Within PET-OMat-S (machine-learned potential), Ruddlesden–Popper Li2SrNb2O7 in I4/mmm (under biaxial strain of +1% in the (001) plane) is found to have a volume of 12.4 Å³/atom. When unstrained Li2SrNb2O7 (I4/mmm) is measured, the volume is 11.76 Å³/atom (diffraction). orthorhombic Al4PAs2Sb in Amm2 was studied in LDA (remark: doubtful: it includes the strain energy of another functional's geometry), where its energy relative to the Pmm2 order equals 15.30 meV/atom. Within GGA-PBEsol, KH in Fm-3m is found to have a bulk modulus of 15 GPa. In the lab, it shows a bulk modulus of 15.6 GPa (powder, high-pressure X-ray diffraction). trigonal PbSiGe2 in P3m1 (in the unit cell of SnSiGe2) was studied in GGA-PBE, where its density of states within about 0.4 eV of the Fermi level equals 0.149 states/eV per atom. orthorhombic MgPbZr2S6 in Pmm2 was studied in PET-OMAD-S (machine-learned potential), where its volume equals 27.2 Å³/atom. monoclinic CoPdNi2Si8 in Cm (+1.6% (001) biaxial strain, out-of-plane dimension fixed) was studied in MACE-MPA-0 (machine-learned potential), where its energy relative to the unstrained cell equals 6.962 meV/atom and its mean in-plane stress, positive in tension equals 4.765 GPa. Within PBEsol+D3(BJ), tetragonal InGaN2 in P4/mmm (external pressure of 5 GPa) is found to have a volume of 10.7 Å³/atom. monoclinic Sn2Ge3Si3 in Cm (uniaxial strain ∥ [100]: +2.4%, transverse dimensions constant) was studied in GGA-PBEsol, where its density of states within about 0.4 eV of the Fermi level equals 0.074 states/eV per atom, its energy relative to the unstrained cell equals 5.757 meV/atom and its uniaxial stress, positive in tension equals 3.041 GPa. delta-NbN was studied in GGA-PBE, where its volume equals 10.7 Å³/atom. In experiments on NbN (Fm-3m), the volume is 10.57 Å³/atom (diffraction). trigonal GeSi5C6 in P3m1 was studied in GGA-PBE, where its volume equals 10.8 Å³/atom. MoPtS4 in P-3m1 (-1% uniaxial strain along [0001]) was studied in PBE+D3(BJ), where its density of states within about 0.4 eV of the Fermi level equals 0.356 states/eV per atom, its energy relative to the unstrained cell equals 0.378 meV/atom and its uniaxial stress, positive in tension equals -0.594 GPa. gamma′-TiCo3 was studied in GGA-PBEsol, where its density equals 8.394 g/cm³, its mean distance to the nearest neighbour equals 2.505 Å, its lattice constant a equals 3.542 Å and its mean distance from the Ti site to its 12 nearest neighbours equals 2.505 Å. Experimentally, it has a = 3.614 Å (diffraction).